DFT results

post-perovskite calcium iridate; PBEsol (remark: in its own antiferromagnetic order); magnetic moment 0.0 Bohr magnetons per atom [experimental value: saturation moment per atom 0.008 μB (polycrystal, 5 K, SQUID magnetometry)]
Be3Mn4Si3O12S (space group P-43n); revPBE+D3 (remark: D3 may have made this false; in its own antiferromagnetic order); magnetic moment 0.0 Bohr magnetons per atom
manganese phosphorus triselenide (space group R-3, rhombohedral); optB88-vdW (remark: in its own antiferromagnetic order); magnetic moment 0.0 Bohr magnetons per atom
Ti5Si3 (space group P63/mcm); r²SCANh; magnetic moment 0.0 Bohr magnetons per atom
C15 Co2Nb (space group Fd-3m, cubic); rVV10; magnetic moment 0.0 Bohr magnetons per atom
rutile chromium dioxide; BEEF-vdW; magnetic moment 0.7 Bohr magnetons per atom [experimental value: saturation moment per atom 0.677 μB (0 K)]
calcite-type iron borate; rVV10 (remark: in its own antiferromagnetic order); magnetic moment 0.0 Bohr magnetons per atom
EuMg2Sb2 (space group P-3m1); B3LYP (remark: in its own antiferromagnetic order); magnetic moment 0.0 Bohr magnetons per atom [experimental value: saturation moment per atom 1.4 μB (trigonal CaAl2Si2-type, single crystal, in a saturating field, 1.8 K, isothermal magnetization up to 5.5 T)]
gadolinium hexaboride (space group Pm-3m, cubic); r²SCANh (remark: in its own antiferromagnetic order); magnetic moment 0.0 Bohr magnetons per atom
Heusler SnMnRh2 (space group Fm-3m, cubic); optB88-vdW (remark: in its own antiferromagnetic order); magnetic moment 0.0 Bohr magnetons per atom [experimental value: saturation moment per atom 0.775 μB (L2_1)]
Ga3Sc5 (space group P63/mcm, hexagonal); vdW-DF-cx; magnetic moment 0.0 Bohr magnetons per atom
Heusler InTiPd2; r²SCAN+D3; magnetic moment 0.0 Bohr magnetons per atom
Eu (space group Im-3m); PBE0 (remark: in its own antiferromagnetic order); magnetic moment 0.0 Bohr magnetons per atom
EuK2GeSe5 (space group P21/c, monoclinic); rVV10 (remark: in its own antiferromagnetic order); magnetic moment 0.0 Bohr magnetons per atom
full-Heusler SnMnCo2; optB88-vdW; magnetic moment 1.3 Bohr magnetons per atom [experimental value: saturation moment per atom 1.25 μB (L2_1 Heusler, magnetic measurements)]
L10 iron platinum (space group P4/mmm, tetragonal); PBE; magnetic moment 1.6 Bohr magnetons per atom [experimental value: net moment 1.7 μB/atom]